Calculated properties

Within r2SCAN+D3(BJ), TaW3S5Te3 (P3m1) (-2.25% biaxial strain in the (0001) plane) is found to have a strain along the (0001) plane normal of 0.778 %.
Within r2SCAN+D3(BJ), C$_{20}$H$_{12}$N$_{4}$S$_{4}$ (No. 15) is found to have an atomic volume of 10.9 Å3/atom. Experiment gives it a volume of 11.37 Å³/atom (293 K, diffraction).
Within r2SCAN meta-GGA, Ag$_{2}$CaI$_{4}$ (No. 12) is found to have an electron effective mass m* of 0.33 m_e.
Ni2SbAsO8 (Imm2) was studied in r2SCAN+rVV10, where its D(E) averaged from about 0.4 eV below to about 0.4 eV above E$_{F}$ equals 0.123 states/eV per atom, its spin polarization P close to the Fermi level equals 87.88 % and its largest on-site spin moment equals 1.046 μB.